Benchmark for MnF3·3H2O (P21/c)

Volume. Calculations give 9.25 Å³/atom with r2SCAN+U+rVV10. Measurements give 9.82 Å³/atom (293 K, diffraction).